DFT results

SnVO4 (space group I41md) by r2SCAN (remark: the magnetic order is undecided) => largest atom-resolved magnetic moment 0.83 Bohr magnetons, magnetization 0.18 T, ferromagnetic stabilization energy relative to the lowest competing magnetic order -2 meV per magnetic atom
Ni2Mn (space group P4/mmm) by r2SCAN => largest atom-resolved magnetic moment 3.57 Bohr magnetons, magnetization 0.99 T, abs(P(EF)) 25 %, ferromagnetic stabilization energy relative to the lowest competing magnetic order -60 meV per magnetic atom
MnP4O11 (space group P2_1/c) by r2SCAN+U (remark: the magnetic order is undecided) => largest atom-resolved magnetic moment 4.29 Bohr magnetons, magnetization 0.00 T, ferromagnetic stabilization energy relative to the lowest competing magnetic order 0.0 meV per magnetic atom
Pt4Fe5 (space group I4/mmm) by r2SCAN => largest atom-resolved magnetic moment 3.20 Bohr magnetons, magnetization 1.59 T, abs(P(EF)) 55 %, ferromagnetic stabilization energy relative to the lowest competing magnetic order 96 meV per magnetic atom
ZnFeMn6N2 (space group P4/mmm) by r2SCAN (remark: the magnetic order is undecided) => largest atom-resolved magnetic moment 3.09 Bohr magnetons, magnetization 1.59 T, abs(P(EF)) 13 %, ferromagnetic stabilization energy relative to the lowest competing magnetic order -13 meV per magnetic atom
β-ferrous molybdate by r2SCAN+U => largest atom-resolved magnetic moment 3.46 Bohr magnetons, magnetization 0.00 T, ferromagnetic stabilization energy relative to the lowest competing magnetic order -1.4 meV per magnetic atom
VAl2O5 (space group Cmcm) by r2SCAN+U (remark: the magnetic order is undecided) => largest atom-resolved magnetic moment 0.79 Bohr magnetons, magnetization 0.15 T, ferromagnetic stabilization energy relative to the lowest competing magnetic order 0.0 meV per magnetic atom
Al2FeMn (space group P4/mmm) by r2SCAN => largest atom-resolved magnetic moment 3.16 Bohr magnetons, magnetization 0.00 T, abs(P(EF)) 0.00 %, ferromagnetic stabilization energy relative to the lowest competing magnetic order -84 meV per magnetic atom [experimental value: Al2FeMn (alloy, Pm-3m): saturation moment per atom = 0.44 μB (2 K, SQUID)]
Al9Fe2 (space group P2_1/c) by r2SCAN (remark: the magnetic order is undecided) => largest atom-resolved magnetic moment 0.44 Bohr magnetons, magnetization 0.06 T, abs(P(EF)) 18 %, ferromagnetic stabilization energy relative to the lowest competing magnetic order 4 meV per magnetic atom
V2SrO5 (space group Pmmn) by r2SCAN => largest atom-resolved magnetic moment 0.69 Bohr magnetons, magnetization 0.00 T, ferromagnetic stabilization energy relative to the lowest competing magnetic order -21 meV per magnetic atom
V2Ru3In (space group P4/mmm) by r2SCAN (remark: the magnetic order is undecided) => largest atom-resolved magnetic moment 0.42 Bohr magnetons, magnetization 0.10 T, abs(P(EF)) 51 %, ferromagnetic stabilization energy relative to the lowest competing magnetic order 1 meV per magnetic atom
CrNaRb2F6 (space group Fm-3m) by r2SCAN+U (remark: the magnetic order is undecided) => largest atom-resolved magnetic moment 2.41 Bohr magnetons, magnetization 0.24 T, ferromagnetic stabilization energy relative to the lowest competing magnetic order 0.0 meV per magnetic atom
vivianite (Fe3(PO4)2·8H2O) by r2SCAN+U+rVV10 (remark: the magnetic order is undecided) => largest atom-resolved magnetic moment 3.49 Bohr magnetons, magnetization 0.16 T, ferromagnetic stabilization energy relative to the lowest competing magnetic order -3 meV per magnetic atom [experimental value: ordered moment = 3.46 μB (vivianite, single crystal, for Fe, 4.2 K, Fe_I site at 0,0,0, neutron diffraction)]
γ-CoV2O6 (space group P-1) by HSE06 (remark: the magnetic order is undecided) => largest atom-resolved magnetic moment 2.61 Bohr magnetons, magnetization 0.35 T [experimental value: saturation moment per atom = 0.3556 μB (single crystal, in a saturating field, magnetisation); CoV2O6 (C2/m): ordered moment = 4.77 μB (for Co, 4 K, neutron powder diffraction)]
V5Ge2B (space group I4/mcm) by r2SCAN => largest atom-resolved magnetic moment 0.38 Bohr magnetons, magnetization 0.00 T, abs(P(EF)) 0.00 %, ferromagnetic stabilization energy relative to the lowest competing magnetic order -6 meV per magnetic atom
V2Sc2O7 (space group C2/m) by r2SCAN+U => largest atom-resolved magnetic moment 0.83 Bohr magnetons, magnetization 0.17 T, ferromagnetic stabilization energy relative to the lowest competing magnetic order 1 meV per magnetic atom
V3ZrO9 (space group Cc) by HSE06 (remark: the magnetic order is undecided) => largest atom-resolved magnetic moment 0.66 Bohr magnetons, magnetization 0.05 T, ferromagnetic stabilization energy relative to the lowest competing magnetic order 0.0 meV per magnetic atom
Ti2Cr2LaCa3O12 (space group P1) by HSE06 => largest atom-resolved magnetic moment 2.38 Bohr magnetons, magnetization 0.00 T, ferromagnetic stabilization energy relative to the lowest competing magnetic order -10 meV per magnetic atom
NaFeF4 (space group P21/c) by r2SCAN+U => largest atom-resolved magnetic moment 4.02 Bohr magnetons, magnetization 0.00 T, ferromagnetic stabilization energy relative to the lowest competing magnetic order -68 meV per magnetic atom
RhMn2 (space group I4/mmm) by r2SCAN => largest atom-resolved magnetic moment 3.81 Bohr magnetons, magnetization 0.00 T, abs(P(EF)) 0.00 %, ferromagnetic stabilization energy relative to the lowest competing magnetic order -271 meV per magnetic atom
inverse perovskite InTi3N by r2SCAN => largest atom-resolved magnetic moment 0.38 Bohr magnetons, magnetization 0.00 T, abs(P(EF)) 0.00 %, ferromagnetic stabilization energy relative to the lowest competing magnetic order -8 meV per magnetic atom
MoZr2O6 (space group P-1) by r2SCAN+U (remark: the magnetic order is undecided) => largest atom-resolved magnetic moment 1.15 Bohr magnetons, magnetization 0.23 T, ferromagnetic stabilization energy relative to the lowest competing magnetic order 0.0 meV per magnetic atom
La11V12O36 (space group P1) by r2SCAN+U => largest atom-resolved magnetic moment 1.48 Bohr magnetons, magnetization 0.00 T, ferromagnetic stabilization energy relative to the lowest competing magnetic order -10 meV per magnetic atom
CoFe3 (space group P4/mmm) by r2SCAN => largest atom-resolved magnetic moment 2.90 Bohr magnetons, magnetization 2.50 T, abs(P(EF)) 22 % [experimental value: CoFe3 (phase not stated): saturation magnetisation = 2.504 T (298 K)]
SrRuO3 (space group Pnma) by r2SCAN => largest atom-resolved magnetic moment 1.13 Bohr magnetons, magnetization 0.38 T, abs(P(EF)) 100 %, ferromagnetic stabilization energy relative to the lowest competing magnetic order 82 meV per magnetic atom [experimental value: ordered moment = 1.4 μB (for Ru, neutron powder diffraction), saturation magnetisation = 0.25 T (orthorhombic, 0 K)]
RhMnAs (space group P-62m) by r2SCAN => largest atom-resolved magnetic moment 3.94 Bohr magnetons, magnetization 0.00 T, abs(P(EF)) 0.00 %, ferromagnetic stabilization energy relative to the lowest competing magnetic order -15 meV per magnetic atom [experimental value: ordered moment = 3.55 μB (for Mn, roughly, at 6 K, by neutron diffraction)]
CoSrN (space group P4_2/mmc) by r2SCAN => largest atom-resolved magnetic moment 1.43 Bohr magnetons, magnetization 0.00 T, abs(P(EF)) 0.00 %, ferromagnetic stabilization energy relative to the lowest competing magnetic order -303 meV per magnetic atom
CoAs2O6 (space group P-31m) by HSE06 => largest atom-resolved magnetic moment 2.69 Bohr magnetons, magnetization 0.00 T, ferromagnetic stabilization energy relative to the lowest competing magnetic order -6 meV per magnetic atom [experimental value: ordered moment = 2.66 μB (for Co, low-temperature neutron powder diffraction)]
Fe5Ge2 (space group R-3m) by r2SCAN => largest atom-resolved magnetic moment 2.73 Bohr magnetons, magnetization 1.69 T, abs(P(EF)) 30 %, ferromagnetic stabilization energy relative to the lowest competing magnetic order 53 meV per magnetic atom
SmTl (space group P4/mmm) by r2SCAN+rVV10 (remark: 4f moments left out; the magnetic order is undecided) => largest atom-resolved magnetic moment 0.20 Bohr magnetons, magnetization 0.00 T, abs(P(EF)) 0.00 %, ferromagnetic stabilization energy relative to the lowest competing magnetic order -2 meV per magnetic atom
TaNi9Sb2 (space group P4/mmm) by r2SCAN (remark: the magnetic order is undecided) => largest atom-resolved magnetic moment 0.38 Bohr magnetons, magnetization 0.00 T, abs(P(EF)) 0.00 %, ferromagnetic stabilization energy relative to the lowest competing magnetic order 0.0 meV per magnetic atom
Ho6Mn23 (space group Fm-3m) by r2SCAN (remark: 4f moments left out) => largest atom-resolved magnetic moment 3.82 Bohr magnetons, magnetization 0.79 T, abs(P(EF)) 81 % [experimental value: saturation moment per atom = 1.91 μB]